DFT results

In experiments on unstrained LiO (P63/mmc), the optical gap is 3.0 eV (powder, 295 K, UV/Vis diffuse reflectance). TASK predicts that hexagonal LiO [P63/mmc] (-0.5% uniaxial strain along [11-20]) has a computed direct gap Eg,dir of 3.337 eV.

B1WC predicts that Ga4CO4 [I-4] (+1.5% uniaxial strain along [110], other dimensions held) has a computed band gap of 3.31 eV.

PET-OMAD-S+D3(BJ) (machine-learned potential) predicts that Mg2In2Se3Te2 [P-3m1] has a lowest ω_opt(Γ) (< 0 if imaginary) of 28.22 cm⁻¹.

GGA-PBEsol gives YScInN3 [P3m1] (-2.25% biaxial strain in the (10-10) plane) a computed direct gap Eg,dir of 1.882 eV.

DFT-LDA gives Ga2BrCl [Amm2] (remark: doubtful: it relaxed to a cell whose proportions differ from the given one's by over 8%) an ω_max(Γ) of the simulation cell of 319.2 cm⁻¹.

HSE predicts that K2HOCl [P21/m] (+2% uniaxial strain along [001]) has a computed direct gap Eg,dir of 5.465 eV.

GGA-PBEsol gives Cs4ZnP2 [R-3m] (+1.6% biaxial strain in the (0001) plane) a strain energy of 2.084 meV per atom and a ⟨σ∥⟩ (tension positive) of 0.494 GPa.

GGA-PBEsol gives SrHOI [P63mc] an incompressibility of 34 GPa.

GGA-PBEsol gives BeZn2Se3 [Imm2] an E_f of -0.70 eV atom⁻¹.

r²SCAN gives Ta4ZrNb [P2/m] a computed band gap of 0.00 eV.

r²SCAN gives PdAu3 [I4/mmm] an in-plane ρ0 × λ (⊥ c) of 10.37 10⁻¹⁶ Ω m² and a ρλ figure of merit for c-axis transport of 10.44 10⁻¹⁶ Ω m².

PBEsol+D3 predicts that CaMg2Bi2 [P-3m1] (at 2 GPa) has a computed direct gap Eg,dir of 0.625 eV.